Calculations on BiSbS3 [R3m] with r2SCAN+rVV10 yield a mean atomic volume of 25.2 Å^3/atom.

With DFT-PBE, we obtain for tantalum(V) oxide [Pbam] ((010) plane strained biaxially by +2.4%) a mean atomic volume of 18.4 Å^3/atom. Experiment gives unstrained Ta2O5 (Pmmm) a volume of 12.73 Å³/atom (diffraction).